DFT results

## tetragonal Ni4AuSn3 [P4/mmm]
rev-vdW-DF2 results
density of states N(E) averaged over approximately E_F ± 0.2 eV: 0.439 states/eV per atom

## tetragonal SrCu2Si2 [I4/mmm]
LDA results
density of states N(E) averaged over approximately E_F ± 0.2 eV: 0.325 states/eV per atom

## cubic Ti2PdAg [Fm-3m]
r²SCAN results
density of states N(E) averaged over approximately E_F ± 0.2 eV: 0.977 states/eV per atom
Fermi-surface average of v_F: 3.165 10⁵ m/s
electron spin polarization in an energy window around E_F: 31.74 %
maximum spin magnetic moment on a single atom: 0.951 μ_B

## TaPt [Cmcm]
LDA results
density of states N(E) averaged over approximately E_F ± 0.2 eV: 0.853 states/eV per atom
Fermi-surface average of v_F: 3.476 10⁵ m/s

## orthorhombic BaSrZnGe [Amm2], on the lattice of BaSrSnGe
r²SCAN results
density of states N(E) averaged over approximately E_F ± 0.2 eV: 0.690 states/eV per atom
Fermi-surface average of v_F: 2.228 10⁵ m/s
Drude plasma energy ħω_p averaged over directions: 1.804 eV
direction-averaged resistivity scaling figure of merit (ρ_0λ): 37.09 10⁻¹⁶ Ω m²

## orthorhombic Ca2Au4ZnGaIn2 [C222]
HSE06 results
density of states N(E) averaged over approximately E_F ± 0.2 eV: 0.393 states/eV per atom

## trigonal InAl3N2As2 [P3m1], +1% biaxial strain in the (11-20) plane
PBEsol results
density of states N(E) averaged over approximately E_F ± 0.2 eV: 0.097 states/eV per atom
strain energy E_s: 1.852 meV atom⁻¹
direction-averaged in-plane stress σ_ip (positive for tension): 1.609 GPa

## Ba4CuZn [P4/mmm]
PBEsol results
density of states N(E) averaged over approximately E_F ± 0.2 eV: 1.113 states/eV per atom

## trigonal Ni2Cu2Ge [P-3m1], on the lattice of Ni2Zn2Ge
r²SCAN results
density of states N(E) averaged over approximately E_F ± 0.2 eV: 0.563 states/eV per atom
Drude plasma energy ħω_p averaged over directions: 5.952 eV
free-carrier plasma energy in the ab plane: 6.145 eV
ħω_p,c: 5.547 eV
direction-averaged resistivity scaling figure of merit (ρ_0λ): 8.199 10⁻¹⁶ Ω m²
ρ_0λ within the basal plane: 7.834 10⁻¹⁶ Ω m²

## tetragonal Mg2ScCu [P4mm]
r2SCAN+SOC results
density of states N(E) averaged over approximately E_F ± 0.2 eV: 0.501 states/eV per atom

## tetragonal LaNiGe2Si [I4mm]
optB88-vdW results
density of states N(E) averaged over approximately E_F ± 0.2 eV: 0.257 states/eV per atom

## tetragonal YCu4Al2 [I4/mmm]
WC results
density of states N(E) averaged over approximately E_F ± 0.2 eV: 0.382 states/eV per atom

## CuGeAsTe [R3m]
LDA results
density of states N(E) averaged over approximately E_F ± 0.2 eV: 0.280 states/eV per atom
Fermi-surface average of v_F: 4.718 10⁵ m/s

## trigonal Au2Cd3 [P-3m1]
PBEsol results
density of states N(E) averaged over approximately E_F ± 0.2 eV: 0.333 states/eV per atom

## tetragonal TiPt6Pd [P4/mmm], +1% biaxial strain in the (001) plane
HSE06 results
density of states N(E) averaged over approximately E_F ± 0.2 eV: 0.685 states/eV per atom
strain energy E_s: 2.488 meV atom⁻¹
direction-averaged in-plane stress σ_ip (positive for tension): 2.389 GPa

## orthorhombic NbTaMo4 [Cmmm]
PBEsol results
density of states N(E) averaged over approximately E_F ± 0.2 eV: 0.444 states/eV per atom
G_VRH: 110.7 GPa
Young's modulus (Voigt–Reuss–Hill average): 289.9 GPa
ν_H: 0.309
aggregate compressional wave velocity V_P: 5.939 km/s
polycrystalline transverse sound velocity: 3.120 km/s

## orthorhombic HfPd2 [Fddd]
r²SCAN results
density of states N(E) averaged over approximately E_F ± 0.2 eV: 0.265 states/eV per atom
Drude plasma energy ħω_p averaged over directions: 3.047 eV
direction-averaged resistivity scaling figure of merit (ρ_0λ): 32.23 10⁻¹⁶ Ω m²

## cubic YPdAg4 [F-43m]
r2SCAN+SOC results
density of states N(E) averaged over approximately E_F ± 0.2 eV: 0.626 states/eV per atom

## trigonal TaMo2SiC4 [P3m1]
BLYP results
density of states N(E) averaged over approximately E_F ± 0.2 eV: 0.126 states/eV per atom

## Ir3CuAl4 [P4/mmm]
r²SCAN results
density of states N(E) averaged over approximately E_F ± 0.2 eV: 0.309 states/eV per atom

## TaMo8 [I4/mmm], at 4.5 GPa
LAK results
density of states N(E) averaged over approximately E_F ± 0.2 eV: 0.459 states/eV per atom

## Nb2W [I4/mmm]
PBEsol results
density of states N(E) averaged over approximately E_F ± 0.2 eV: 0.959 states/eV per atom
Fermi-surface average of v_F: 5.405 10⁵ m/s

## hexagonal Mn3Ge [P6_3/mmc]
PBEsol results
density of states N(E) averaged over approximately E_F ± 0.2 eV: 1.288 states/eV per atom
electron spin polarization in an energy window around E_F: 52.36 %
maximum spin magnetic moment on a single atom: 1.463 μ_B
experiment: ordered moment = 2.2 μB (hexagonal, breathing kagome, for Mn, 10 K, polarized neutron diffraction)

## B1 zirconium nitride, -2.4% biaxial strain in the (111) plane
AM05 results
density of states N(E) averaged over approximately E_F ± 0.2 eV: 0.310 states/eV per atom
Fermi-surface average of v_F: 10.23 10⁵ m/s
direction-averaged in-plane stress σ_ip (positive for tension): -11.32 GPa

## BaYIn2 [P4/mmm]
WC results
density of states N(E) averaged over approximately E_F ± 0.2 eV: 0.718 states/eV per atom
Fermi-surface average of v_F: 4.218 10⁵ m/s

## rhombohedral AlB3P4 [R3m]
PBEsol results
density of states N(E) averaged over approximately E_F ± 0.2 eV: 0.124 states/eV per atom

## cubic Co2GaGe [Fm-3m], +4.5% biaxial strain in the (001) plane
TM results
density of states N(E) averaged over approximately E_F ± 0.2 eV: 0.405 states/eV per atom
Fermi-surface average of v_F: 4.706 10⁵ m/s
electron spin polarization in an energy window around E_F: 33.69 %
maximum spin magnetic moment on a single atom: 0.714 μ_B
strain energy E_s: 39.01 meV atom⁻¹
direction-averaged in-plane stress σ_ip (positive for tension): 11.59 GPa

## hexagonal CdGa [P-6m2], on the lattice of MgGa
HSE06 results
density of states N(E) averaged over approximately E_F ± 0.2 eV: 0.352 states/eV per atom

## CaAuAg [Imma]
PBEsol results
density of states N(E) averaged over approximately E_F ± 0.2 eV: 0.569 states/eV per atom
G_VRH: 24.07 GPa
Young's modulus (Voigt–Reuss–Hill average): 65.65 GPa
Drude plasma energy ħω_p averaged over directions: 5.056 eV
direction-averaged resistivity scaling figure of merit (ρ_0λ): 12.74 10⁻¹⁶ Ω m²
ν_H: 0.364

## hexagonal TiP (titanium phosphide) [P-6m2]
PBEsol results
density of states N(E) averaged over approximately E_F ± 0.2 eV: 0.738 states/eV per atom
Fermi-surface average of v_F: 2.648 10⁵ m/s
electron spin polarization in an energy window around E_F: -8.04 %
maximum spin magnetic moment on a single atom: 0.466 μ_B

## orthorhombic W3TiC4 [Cmm2]
r²SCAN results
density of states N(E) averaged over approximately E_F ± 0.2 eV: 0.602 states/eV per atom

## PdAl2 [Fm-3m], +3.6% biaxial strain in the (001) plane, other dimensions held
PBEsol results
density of states N(E) averaged over approximately E_F ± 0.2 eV: 0.403 states/eV per atom
Fermi-surface average of v_F: 10.30 10⁵ m/s
strain energy E_s: 32.76 meV atom⁻¹
direction-averaged in-plane stress σ_ip (positive for tension): 7.870 GPa